Formula, Symmetry, Case, expt., Method, Remark, Result
K2Sn2Se5, C2/c, -, -, DFT (LDA), -, volume 28.2 Å³/atom
Al4PAs2Sb, R3m, +0.5% uniaxial strain along [0001], -, DFT-PBEsol, -, lowest optical phonon at the zone centre (negative if imaginary) 47.46 cm⁻¹
ZrSi2O6, C2, -, -, DFT-PBEsol, -, electron effective mass 0.60 m_e
TlBiS2, R-3m, -, band gap 0.4 eV, PW91, -, computed band gap 0.26 eV
rutile-type ZrO2, -, -, ZrO2 (P21/c): volume 11.74 Å³/atom (diffraction), PET-OMat-S+D3(BJ) (machine-learned potential), -, volume 12.9 Å³/atom
rock-salt RbF, Fm-3m, -, -, PBE+D4, -, electron effective mass 0.48 m_e
ordered Ge0.25Si0.75, Pmn21, "under biaxial strain of +1.5% in the (001) plane, other dimensions fixed", "Ge0.25Si0.75 (diamond-type random alloy, Fd-3m): highest zone-centre phonon 502 cm⁻¹ (film, 300 K, Raman scattering)", GFN1-xTB (tight binding), without LO-TO splitting, highest zone-center phonon 415 cm-1
Hf2CN, P2/m, -, -, DFT (r2SCAN), -, formation energy -1.66 eV/atom
Na2PNO6, Pm, -, -, DFT-PBEsol, doubtful, hole mass (harmonic mean over directions) 7.095 m_e
La2ScFeO6, R-3, -, -, mBJ, doubtful, electron effective mass 2.47 m_e
ordered MoSe1.5Te0.5, P3m1, -2.25% equibiaxial strain in (0001), -, PBE+D3(BJ), -, volume 20.0 Å³/atom
MgSnAs2, R3m, -, -, PBE+D3(BJ), -, volume 27.4 Å³/atom
ordered In0.5Al0.5N, P3m1, -2% equibiaxial strain in (10-10), -, DFT-PBEsol, -, lattice constant c 5.340 Å; density 5.597 g/cm³; mean distance to the nearest neighbour 1.934 Å; shortest distance from N to its first shell of neighbours 1.848 Å; longest distance from N to its first shell of neighbours 2.151 Å; strain normal to the (10-10) plane 1.637 %
Ag2In2SnSb, P-4m2, -, -, DFT-PBEsol, -, formation energy 0.00 eV/atom
HfGeSi2O8, I-4m2, -, -, DFT-PBEsol, -, formation energy -2.59 eV/atom
chalcopyrite AgGaS2, I-42d, +1% biaxial strain in the (001) plane, -, DFT-PBE, -, strain normal to the (001) plane -1.400 %
ordered Zr0.5Ti0.5O2, I-4m2, "under biaxial strain of +2% in the (001) plane, other dimensions fixed", "unstrained Zr0.5Ti0.5O2 (alloy, Pbcn): band gap 3.65 eV (diffuse reflectance at room temperature)", GW (G₀W₀@PBEsol), -, computed smallest direct gap 4.127 eV
In2Al2AsSb3, Pmm2, -, -, DFT-PBEsol, -, computed band gap 0.32 eV
AuI, P42/ncm, -, -, rev-vdW-DF2, -, elastic constant C33 23.93 GPa; elastic constant C44 7.68 GPa; Poisson's ratio (Hill average) 0.310
ordered Mg0.75Zn0.25O, Pm-3m, "uniaxial ε_[110] = +1%, ε⊥ = 0", -, HSE06@PBE, -, computed smallest direct gap 4.731 eV
ZrGe2N4, R3m, under uniaxial strain of +1.5% in the [0001] direction, -, PET-OMAD-S+D3(BJ) (machine-learned potential), -, "energy relative to the unstrained cell 1.778 meV/atom; uniaxial stress, positive in tension 3.466 GPa"
Sn3N4, I-43d, -, -, PET-OMAD-S (machine-learned potential), -, transverse speed of sound in a polycrystal 2.513 km/s; elastic Debye temperature 341.6 K
CuAu-ordered Ga0.5Al0.5N, -, -, -, HSE06@PBE, -, computed smallest direct gap 4.171 eV
TiTaCu6, Pmm2, -, -, DFT (r2SCAN), -, density of states within about 0.2 eV of the Fermi level 0.449 states/eV per atom
TaNbV2O10, Pm, -, -, MACE-MPA-0 (machine-learned potential), -, bulk modulus 113 GPa
MnVO4, Cmmm, -, -, DFT-PBEsol, -, magnetic moment 0.53 μB/atom
HgZn3Se2Te2, Pmm2, -, -, DFT-PBEsol, -, lattice constant a 4.211 Å; lattice constant b 4.231 Å; lattice constant c 11.97 Å; density 6.306 g/cm³; mean distance to the nearest neighbour 2.538 Å; shortest distance from Zn to its first shell of neighbours 2.478 Å
Ti3ZrNb2N6, P3m1, at 8 GPa, -, PET-OMAD-S (machine-learned potential), -, volume 9.8 Å³/atom
LiZnSn2, P-3m1, -, -, DFT-PBEsol, without LO-TO splitting, highest zone-center phonon 363 cm-1
ordered NbAs0.25P0.75, Cm, -, -, rSCAN, doubtful: it includes the strain energy of another functional's geometry, formation energy -1.00 eV/atom
AlB5P6, Amm2, -, -, DFT (LDA), -, volume 16.5 Å³/atom
InBNAs, P-6m2, -, -, PBE+D3(BJ), -, bulk modulus 62 GPa